r²SCAN predicts that Co6MoNb (space group P-6m2) (-2.25% uniaxial strain along [0001]) (remark: doubtful) has a net magnetization of 0.36 μ_B/atom. GGA-PBE gives AuCu2Ti (space group P4/mmm) a net magnetization of 0.13 μ_B/atom. PET-OMat-S (machine-learned potential) gives La2LuAlO6 (space group R-3) (-1.5% biaxial strain in the (0001) plane) a strain energy of 5.761 meV per atom and a mean biaxial stress (tension positive) of -4.728 GPa. GGA-PBE gives BiIn2O6Y (space group P-3m1) (+3% biaxial strain in the (0001) plane) a calculated E_gap of 1.51 eV. MS2 predicts that Mg10AlAs (space group Amm2) (+2.4% uniaxial strain along [010], other dimensions held) has a calculated E_gap of 0.00 eV. GGA-PBE predicts that CrB-type YGe (space group Cmcm) has a ρ_calc of 5.865 g/cm^3, a nearest-neighbor distance averaged over all atoms of 2.836 Å, a unit cell dimension a of 4.293 Å, a length of lattice vector b of 10.75 Å, a c lattice constant of 3.963 Å and a mean bond length between the Y site and its 7 nearest neighbours of 3.046 Å. As measured, it has a = 4.262, b = 10.694, c = 3.941 Å (powder, diffraction, on the paper's own axes). SCAN predicts that Cu2CoSnS4 (CCoTS) (space group Fmm2) (remark: doubtful: it includes the strain energy of another functional's geometry) has a formation energy of -0.46 eV atom⁻¹. GFN1-xTB (tight binding) predicts that fluorite-type cobalt disilicide (-3% uniaxial strain along [110]) has a strain energy of 3.854 meV per atom and an applied uniaxial stress (σ > 0 for tension) of -2.838 GPa. GGA-PBEsol gives ordered YSc0.5In0.5N2 (space group P2/m) (-1% biaxial strain in the (010) plane) a calculated E_gap of 0.66 eV. GGA-PBEsol gives NbP (niobium monophosphide) (space group I41md) (-1.5% biaxial strain in the (110) plane) a strain energy of 10.75 meV per atom and a mean biaxial stress (tension positive) of -7.571 GPa. MACE-MPA-0+D3(BJ) (machine-learned potential) gives ordered Hf0.25Zr0.75O2 (space group P1) a bulk modulus of 180 GPa. GGA-PBE gives Co3Fe9La2P7 (space group P-6) a unit cell dimension a of 9.083 Å and a c lattice constant of 3.672 Å. GGA-PBEsol gives Cu3KMnS4 (space group P-43m) (+0.75% biaxial strain in the (001) plane) a net magnetization of 0.33 μ_B/atom. rev-vdW-DF2 predicts that MoSSe (space group P3m1) has a min. optical phonon freq. at Γ (imag. as negative) of 152.4 1/cm. GGA-PBE gives NaPSr (space group P-62m) (+1% biaxial strain in the (0001) plane) a strain energy of 1.085 meV per atom and a mean biaxial stress (tension positive) of 0.790 GPa. GGA-PBE gives a freestanding sheet of S4SnTi (+1.5% biaxial strain in its plane) a calculated E_gap of 0.19 eV.